crystal; space group; case; observed; functional; remark; result
TaNbO4; Cmmm; at 9 GPa; -; PBEsol; -; "d_max from O to its first coordination shell 2.049 Å; volumetric strain -3.163 %"
GaBP2; R3m; ε_biax = +1.6% in the (0001) plane, all other strains zero; -; PET-OMat-S (machine-learned potential); without LO-TO splitting; top zone-centre optical mode 703 1/cm
L12 AgCu3; Pm-3m; biaxially strained by -2% in the (001) plane; -; r2SCAN; -; "ρ 9.693 g cm⁻³; average nearest-neighbour interatomic distance 2.585 Å; smallest first-neighbour distance of copper 2.585 Å; d_max from Cu to its first coordination shell 2.646 Å; strain along the (001) plane normal 2.619 %"
WNbS3Se; P3m1; -; -; PBE; doubtful: it includes the strain energy of another functional's geometry; formation energy -0.90 eV/atom
Mg2GeSiO6; R3; -; -; MACE-MPA-0 (machine-learned potential); -; atomic volume 9.6 A^3/atom
Ni2IrSi6; P-3m1; -; -; PET-OMat-S (machine-learned potential); -; compression modulus 154 GPa
LiInS; P4/mmm; -; -; AM05; -; compression modulus 32 GPa
PtZrS2Se2; -; atomically thin sheet; -; r2SCAN; -; mh* (harmonic average over directions) 0.706 m_e
GaCrMn2O5; P6_3/mmc; -; -; r2SCAN; -; largest atomic spin magnetic moment 4.440 Bohr magnetons
NbW2VC4; Pmm2; at p = 5 GPa; -; r2SCAN; -; density of states within about 0.2 eV of the Fermi energy 0.631 states/eV per atom
Sn2GeSi; P-4m2; -; -; PBEsol; -; "G_VRH 34.10 GPa; E_VRH 85.11 GPa; C11 107.0 GPa; C12 22.54 GPa; C13 39.86 GPa; C33 88.34 GPa"
In2ScGaO6; P-6m2; -; -; PBEsol; -; "G_VRH 67.27 GPa; E_VRH 178.8 GPa; C11 267.9 GPa; C12 160.4 GPa; C13 113.8 GPa"
Ti2Pb3SiO9; P4/mmm; at p = 2.5 GPa; -; PBEsol; -; atomic volume 11.3 A^3/atom
InScO3; P3m1; -; -; PBE+D3(BJ); doubtful; εs 20.7
PtMnRbF5; Imma; -; -; PBE+U; -; "lattice parameter a 6.605 Å; cell parameter along the b axis 7.703 Å; lattice parameter c 10.82 Å"
MgCdZnO3; Cm; -; -; SevenNet-l3i5 (machine-learned potential); -; compression modulus 110 GPa
distrontium cuprate; Immm; -; a = 12.72, b = 3.904, c = 3.496 Å (orthorhombic chain cuprate, powder X-ray diffraction, on the paper's own axes); PBEsol; -; "lattice parameter a 3.495 Å; cell parameter along the b axis 3.916 Å; lattice parameter c 12.51 Å; ρ 5.561 g cm⁻³; average nearest-neighbour interatomic distance 2.122 Å; smallest first-neighbour distance of strontium 2.486 Å"
Pb7S6Se; C2/m; +2% strain applied along the [001] axis; -; r2SCAN; doubtful; electron band mass 0.17 m_e
ScInN2; C2/m; -1.2% uniaxial strain along [001]; -; PBE; -; "E(ε) − E(0) 1.526 meV/atom; uniaxial stress (tension positive) -3.187 GPa"
SnZnPd2La2; Pc; -; -; PBEsol; -; formation energy -0.72 eV/atom
Os2ThB2; Fddd; -; -; SevenNet-l3i5 (machine-learned potential); without LO-TO splitting; top zone-centre optical mode 801 1/cm
Mn5Ga3Al2; C2/m; spins ferromagnetic; -; r2SCAN; -; net magnetic moment μ 1.37 μB per atom
SnNiCu2; Pmmn; biaxially strained by +1.5% in the (001) plane; -; PBEsol; -; "density of states within about 0.2 eV of the Fermi energy 0.429 states/eV per atom; E(ε) − E(0) 3.881 meV/atom; mean biaxial stress (tension positive) 3.018 GPa"
Ge9Si; I-4m2; shear strain of +2.25% between the [100] and [001] directions; -; Tersoff (force field); without LO-TO splitting; top zone-centre optical mode 434 1/cm